{"formula": "SrAuSi₃", "sg": "#107", "xc": "rev-vdW-DF2", "mean atomic volume [A^3/atom]": 19.5}
{"formula": "tetragonal BiOCl", "sg": "P4/nmm", "xc": "revPBE+D3", "mean atomic volume [A^3/atom]": 18.5, "measured": "volume 18.59 Å³/atom (diffraction)"}
{"formula": "RbTiO(PO4)", "sg": "Pna21", "xc": "revPBE", "mean atomic volume [A^3/atom]": 14.9, "measured": "volume 13.91 Å³/atom (293 K, diffraction)"}
{"formula": "L12 FePd₃", "xc": "HSEsol", "mean atomic volume [A^3/atom]": 14.0}
{"formula": "HgIn₂Te₄", "sg": "#121", "xc": "DFT (LDA)", "mean atomic volume [A^3/atom]": 33.0, "measured": "HgIn2Te4 (I-4): volume 33.81 Å³/atom (diffraction)"}
{"formula": "hexagonal close-packed Zr", "xc": "PBE0", "mean atomic volume [A^3/atom]": 23.6, "measured": "volume 23.28 Å³/atom (diffraction)"}
{"formula": "CsCuZrS₃", "sg": "#63", "xc": "DFT-PBEsol", "mean atomic volume [A^3/atom]": 23.1}
{"formula": "α-Ta₂C", "xc": "PBE+D3", "mean atomic volume [A^3/atom]": 13.6, "measured": "volume 13.77 Å³/atom (293 K, diffraction)"}
{"formula": "magnesite (MgCO₃)", "xc": "DFT-HSE06", "mean atomic volume [A^3/atom]": 9.3, "measured": "volume 9.32 Å³/atom (diffraction)"}
{"formula": "NdVO₄", "sg": "#141", "xc": "HSEsol", "mean atomic volume [A^3/atom]": 14.1, "measured": "volume 14.39 Å³/atom (diffraction)"}
{"formula": "cubic BAs", "sg": "F-43m", "xc": "DFT-r2SCAN", "mean atomic volume [A^3/atom]": 13.7, "measured": "volume 13.63 Å³/atom (diffraction)"}
{"formula": "HoPt3", "sg": "Pm-3m", "xc": "BLYP", "mean atomic volume [A^3/atom]": 18.4, "measured": "volume 16.71 Å³/atom (diffraction)"}
{"formula": "AlB2-type MnB2", "sg": "P6/mmm", "xc": "LAK", "mean atomic volume [A^3/atom]": 8.2, "measured": "volume 7.93 Å³/atom (diffraction)"}
{"formula": "pyrochlore KOs₂O₆", "xc": "HSE06+D3", "mean atomic volume [A^3/atom]": 14.0, "measured": "volume 14.25 Å³/atom (diffraction)"}
{"formula": "As₂O₅", "sg": "#19", "xc": "DFT-HSE06", "mean atomic volume [A^3/atom]": 12.2, "measured": "volume 12.07 Å³/atom (diffraction)"}
{"formula": "rock-salt AgBr", "sg": "Fm-3m", "xc": "LAK", "mean atomic volume [A^3/atom]": 26.2, "measured": "volume 24.04 Å³/atom (diffraction)"}
{"formula": "LuCd₄O(BO₃)₃", "sg": "#8", "xc": "r2SCAN+D4", "mean atomic volume [A^3/atom]": 11.6, "measured": "volume 11.77 Å³/atom (293 K, diffraction)"}
{"formula": "P-phase NaNbO3", "sg": "Pbcm", "xc": "DFT-r2SCAN", "mean atomic volume [A^3/atom]": 11.9, "measured": "volume 11.88 Å³/atom (diffraction)"}
{"formula": "hexagonal TiB₂", "xc": "HSEsol", "mean atomic volume [A^3/atom]": 8.3, "measured": "volume 8.55 Å³/atom (diffraction)"}
{"formula": "pyrite-type PtSb₂", "xc": "DFT-HSE06", "mean atomic volume [A^3/atom]": 22.4, "measured": "volume 22.28 Å³/atom (diffraction)"}
{"formula": "β-FeB", "xc": "MACE-MPA-0 (a learned potential that was trained on PBE), at its own relaxed structure and not DFT's", "mean atomic volume [A^3/atom]": 7.8, "measured": "volume 8.23 Å³/atom (300 K, diffraction)"}
{"formula": "ε-FeSi", "xc": "DFT-r2SCAN", "mean atomic volume [A^3/atom]": 11.0}
{"formula": "CsTbCdSe₃", "sg": "#63", "xc": "DFT-PBEsol", "mean atomic volume [A^3/atom]": 30.7, "measured": "volume 31.23 Å³/atom (153 K, diffraction)"}
{"formula": "AlB2-type LuB2", "sg": "P6/mmm", "xc": "vdW-DF2", "mean atomic volume [A^3/atom]": 11.6, "measured": "volume 11.26 Å³/atom (diffraction)"}